DFT results

MoSTe, 2D slab, biaxial in-plane strain ε = -1% by DFT (r2SCAN) (remark: doubtful) => E_vac − E_CBM 3.34 eV
LiInO2 (space group R-3m) by DFT (PBEsol) => effective mass of electrons 0.32 m₀
Mg2GeZnO4 (space group P4/mmm) by MACE-MPA-0 (machine-learned potential) => c44 59.28 GPa, Hill-averaged Poisson ratio 0.336, vL (polycrystal) 6.529 km/s, polycrystalline shear wave velocity 3.245 km/s, θD from the mean sound velocity 488.2 K
ZrCrN2 (space group P-6m2) by LAK => calculated electronic band gap 0.00 eV
SnCdSeTe (space group R3m) by DFT-LDA (remark: without LO-TO splitting) => maximum zone-center phonon frequency (no LO-TO splitting) 134 cm-1
In2AlP2As (space group P3m1) by PBEsol+D3(BJ) (remark: doubtful: it includes the strain energy of another functional's geometry) => E_f -0.22 eV/atom
delta′-NbN (space group P6_3/mmc) by DFT (PBE) => mean atomic volume 10.7 Å³/atom [observed: volume 10.55 Å³/atom (diffraction)]
Au3SnSb (space group P2/m) by PET-OMat-S (machine-learned potential) => E_f -0.08 eV/atom
AlBN2 (space group Cm), uniaxial strain ∥ [010]: +3% by DFT (PBEsol) => effective mass of electrons 0.77 m₀
InAsSTe2, 2D slab by DFT (PBE) => mean nearest-neighbour (NN) spacing 2.778 angstrom, vertical distance between the top and bottom atoms 6.651 angstrom, unit cell dimension a 4.065 angstrom, mean As-site bond distance (CN = 3) 2.602 angstrom
Ti3Mo3C5 (space group Cm) by DFT-LDA => electronic density of states near the Fermi level (within about 0.4 eV) 0.378 states/eV per atom
TiSiO4 (space group P-6m2), uniaxial strain ∥ [1-100]: +3% by DFT (r2SCAN) => strain energy per atom 4.737 meV atom⁻¹, uniaxial stress σ (positive in tension) 2.566 GPa